Calculated properties

When hexagonal NiCu₁₅ [#187] is calculated with HSEsol, the density of states within about 0.4 eV of the Fermi level is 0.245 states/eV per atom.
When a neutral missing gallium atom (site 1 of 3) in orthorhombic InGa₃Al₃Sb₇ [#44] (supercell size: 28 atoms) is calculated with HSE06 (remark: doubtful: the run may have ended in a false, metastable or unconverged electronic or spin state), the calculated widest gap near the Fermi level is 0.658 eV.
When the (11-20) surface of NbAu2 [P6/mmm] (9.2 Å film) is calculated with HISS, the work function is 5.08 eV.
We ran HSE06 on the (110) surface of TiRu2Pt2Al3 [P4mm] (10.9 Å film) and found that its work function is 4.67 eV.
When a (101)-oriented surface of tetragonal Zr₃Fe₂Rh [#123] (12.0 Å thick film) is calculated with r2SCAN, the density of states within about 0.2 eV of the Fermi level is 0.687 states/eV per atom, the spin polarisation near the Fermi level is 7.96 % and the largest spin moment on one atom is 2.880 μB.
When monoclinic Pt₈Ag₃PdGe₄ [#8] is calculated with PBEsol, the energy of formation is -0.24 eV/atom.
When hexagonal Mn₃Fe₂Si₃ [#193] is calculated with r2SCAN, the lattice constant a is 6.915 Å and the lattice constant c is 4.701 Å. As measured, it has a = 6.853, c = 4.756 Å (hexagonal Mn5Si3-type, single crystal, 300 K, synchrotron single-crystal X-ray diffraction).
We ran HSE12 on a (010)-oriented surface of monoclinic Ba₂GeNAs [#11] (10.4 Å thick film) and found that its ionization energy is 3.11 eV.
We ran optPBE-vdW on ruthenium on the iron site in cubic ZrFeZn₄ [#216] (1 out of 4) and found that its substitution energy is -1.28 eV.
When a neutral missing molybdenum atom (site 1 of 2) in trigonal Mo₂VSnS₈ [#156] (36-atom supercell, referenced to the pure elements) is calculated with rVV10, the defect formation energy is 5.12 eV.
We ran mBEEF on orthorhombic YPt₅Pd₂ [#55] and found that its density of states within about 0.4 eV of the Fermi level is 1.006 states/eV per atom.
We ran HSE06 on Sb substituting for Zn in Sr2ZnSi2O7 [P-421m] (1 in 4) and found that its calculated widest gap near the Fermi level is 1.946 eV, its calculated gap between filled and empty levels is 1.946 eV, its net spin moment of the cell is 1 μB and its largest spin moment on one atom is 0.198 μB.
When VZn3Ga3 [R-3m] is calculated with PBEsol+DMFT, the calculated band gap is 0.00 eV.
When a (110)-oriented surface of tetragonal SrHN [#107] (10.6 Å thick film) is calculated with HSE06, the ionization energy is 2.90 eV.
We ran r2SCAN on Ta5Ru3 [P4/mmm] and found that its density of states within about 0.2 eV of the Fermi level is 1.073 states/eV per atom.
When a neutral missing titanium atom in rhombohedral Ti₂V₂W₃ [#166] (28-atom supercell, referenced to the pure elements) is calculated with HSE06 (remark: doubtful: it includes the strain energy of another functional's geometry), the defect formation energy is 2.99 eV.
When a (100)-oriented surface of tetragonal ordered Mg₀.₂Hg₀.₈Se [#119] (4.3 Å thick film) is calculated with r2SCAN, the ionization energy is 5.67 eV.
When rhombohedral Sc₂Se₃ [#167] is calculated with SCAN (remark: doubtful: it includes the strain energy of another functional's geometry), the energy of formation is -1.90 eV/atom.
We ran HSE06 on a (010)-oriented surface of orthorhombic Rb₂AgNbS₄ [#70] (6.8 Å thick film) and found that its surface energy is 0.16 J/m2.
When a (001)-oriented surface of orthorhombic Rh₆Zn₅B [#71] (6.1 Å thick film) is calculated with vdW-DF2 (remark: doubtful: it includes the strain energy of another functional's geometry), the surface energy is 0.93 J/m2.
When iridium on the strontium site in orthorhombic SrSnO₃ [#74] (1 out of 8) is calculated with r2SCAN, the lattice constant a is 5.733 Å, the lattice constant b is 8.016 Å, the lattice constant c is 5.725 Å, the mean distance from the doped site to its 5 nearest neighbours is 2.369 Å and the change in volume per atom is -0.818 %.
When tetragonal ThZn₄ [#139] is calculated with r2SCAN, the density of states within about 0.4 eV of the Fermi level is 0.503 states/eV per atom.
We ran PET-OMat-S (machine-learned potential) on hexagonal Ti₃Co₂Au₃ [#189] (remark: without LO-TO splitting) and found that its top optical phonon is 226 cm-1.
When a (101̄1)-oriented surface of hexagonal AlB₂ [#191] (14.2 Å thick film) is calculated with PBEsol, the surface energy is 1.73 J/m2.
We ran PBEsol on a thin film exposing the (112̄0) face of IrRhZn₄Si₂ (approximately 8 Å thick) and found that its lattice constant a is 6.980 Å, its lattice constant b is 8.182 Å, its mean distance to the nearest neighbour is 2.416 Å and its height between the outermost atoms is 6.154 Å.
We ran r²SCAN+SOC on a (100)-oriented surface of tetragonal HfS [#109] (11.8 Å thick film) and found that its electron affinity is 4.12 eV.
When a neutral sulfur antisite on the germanium site (site 1 of 4) in monoclinic SnGe₄S₂Te₃ [#8] (30-atom supercell, referenced to the pure elements) is calculated with AM05, the defect formation energy is 1.36 eV.
We ran PET-OMat-S (machine-learned potential) on orthorhombic ScZr₄In [#65] and found that its bulk modulus is 72 GPa.
We ran HSE06 on the (010) surface of Ca2LaTaO6 [C2/m] (8.8 Å film) (remark: doubtful: the cells may differ in a second way, such as a distortion that only some of them made, so their differences needn't come from the stated change) and found that its electron affinity is 3.25 eV.
We ran HSE06 on tetragonal MoCu [#123] (remark: doubtful: it includes the strain energy of another functional's geometry) and found that its energy of formation is 0.36 eV/atom.
When Rb2AuCuTe2 [C2/m] is calculated with r2SCAN, the volume is 39.3 Å³/atom.
We ran HSEsol on a thin film exposing the (010) face of FeCo₂B (t ≈ 10 Å, outermost Co atoms replaced with Pd) and found that its calculated band gap is 0.00 eV.